HSE12 predicts that Hg$_2$MgSSe$_2$ in Cmc2$_1$ has an electron effective mass of 0.13 m₀.

vdW-DF2 predicts that the (001) surface of Ti2Sn in I4/mmm (9.0 Å film) (remark: doubtful: it includes the strain energy of another functional's geometry) has a surface energy of 2.58 J/m2.

r2SCAN+SOC predicts that the (1 0 1) surface plane of Hf$_4$SiP in P4/mcc (6.0 Å film) (remark: doubtful: it includes the strain energy of another functional's geometry) has a surface energy of 2.19 J/m2.

GGA-PBEsol gives TiIrO4 in I41md a formation energy from the elements of -1.93 eV per atom.

HSE predicts that a P atom occupying an O lattice site (5-fold site) in KBa$_3$Ru$_2$O$_9$ (potassium barium ruthenium oxide) in P$\bar{3}$m1 (1 in 18) (remark: not the ground state) has an average DOS within approximately ±0.4 eV of the Fermi level of 0.148 states/eV per atom, a spin polarization around the Fermi energy of 99.53 %, a total spin moment per cell of 9 μB and a maximum site-projected spin moment of 1.594 μB.

GGA-PBEsol predicts that IrRh$_2$Zn intermetallic in I$\bar{4}$m2 has an average DOS within approximately ±0.2 eV of the Fermi level of 0.674 states/eV per atom, a mean Fermi velocity ⟨v$_F$⟩ of 3.673 10⁵ m/s, a Voigt–Reuss–Hill shear modulus of 115.5 GPa, a VRH-averaged elastic modulus E of 302.8 GPa, a C11 of 374.8 GPa and a C12 of 216.6 GPa.

SevenNet-l3i5 (machine-learned potential) predicts that a neutral W vacancy in Ta$_4$WRu$_3$ intermetallic in I4/mmm (32-atom cell, from the pure elements) has an E$_{form}$ of 1.36 eV.

r²SCAN gives the (110) surface of LaCu2SnSb in P4/nmm (4.4 Å film) a mean nearest-neighbour distance of 2.669 Å, a height difference between the highest and lowest nuclei in the film of 2.994 Å and a smallest interatomic separation of 2.551 Å.

r²SCAN gives Cu$_3$Na$_3$P$_2$S$_8$ in P1 a formation energy from the elements of -0.70 eV per atom.

HSE predicts that a Mo atom occupying a Nb lattice site in a sheet of NbAsSe$_5$ (1 in 4) has an average DOS within approximately ±0.4 eV of the Fermi level of 0.254 states/eV per atom.

PET-OMat-S (machine-learned potential) gives Ti3Cr2N5 in Immm a bulk modulus B of 236 GPa.

TASK predicts that Ru substituting for V in α-V2O5 in Pmmn (1 in 8) has a total spin moment per cell of 1 μB and a maximum site-projected spin moment of 0.539 μB.

SevenNet-0 (machine-learned potential) gives LaBS$_3$ in P2$_1$/m a Voigt–Reuss–Hill shear modulus of 13.68 GPa, a VRH-averaged elastic modulus E of 36.53 GPa, a VRH Poisson's ratio of 0.336, a longitudinal wave speed c$_L$ in a polycrystal of 3.850 km/s, a S-wave velocity of the polycrystalline material of 1.916 km/s and a Θ$_D$ (elastic) of 228.7 K.

r²SCAN predicts that the (1 1 0) surface plane of Sc$_2$SbTe in P4/mmm (11.6 Å film) has a surface energy of 0.45 J/m2.

WC gives the (1 1 0) surface plane of RuPt intermetallic in P4/nmm (5.7 Å film) a work function φ of 5.09 eV.

HSE predicts that the (1 0 0) surface plane of LaIr$_2$Ge$_2$ (lanthanum iridium germanide) in P4/nmm (8.5 Å film) has a theoretical E$_g$ of 0.00 eV. When bulk LaIr2Ge2 (P4/nmm) is measured, the band gap is 0 eV (a metal, no gap).

HSE gives a K atom occupying a Na lattice site in Na$_2$LiAu$_3$ intermetallic in P6$_3$/mmc (1 in 12) an energy of substitution of 0.55 eV.

r²SCAN predicts that the (0 0 1) surface plane of Ba$_5$Bi$_2$O$_2$ (barium bismuth oxide) in C2/m (15.5 Å film) has a VBM depth below vacuum of 2.79 eV.

BEEF-vdW predicts that the (0 1 0) surface plane of CaY$_5$Se$_6$ (calcium yttrium selenide) in C2/m (6.0 Å film) has an average DOS within approximately ±0.2 eV of the Fermi level of 0.689 states/eV per atom.

HSE predicts that a Br atom occupying an O lattice site in ilmenite SnCdO$_3$ (1 in 24) (remark: doubtful: it includes the strain energy of another functional's geometry) has an energy of substitution of 3.83 eV.

GGA-PBEsol gives a neutral interstitial O atom in rock-salt TaC (32-atom cell) an average DOS within approximately ±0.4 eV of the Fermi level of 0.295 states/eV per atom.

GGA-PBEsol predicts that Cl substituting for Se in La2RhSe in R-3m (1 in 7) has an average DOS within approximately ±0.4 eV of the Fermi level of 0.517 states/eV per atom.

r²SCAN predicts that AgCd2AlSe4 in I-42m has a unit-cell parameter a of 6.075 Å and a length of lattice vector c of 11.57 Å.

optB88-vdW predicts that a Bi atom occupying a Te lattice site in ordered WSe$_{1.5}$Te$_{0.5}$ in Pmm2 (1 in 4) (remark: doubtful: the moment doesn't fit the electron count, so bands are partly filled on this k-mesh) has a total spin moment per cell of 0.751 μB and a maximum site-projected spin moment of 0.146 μB.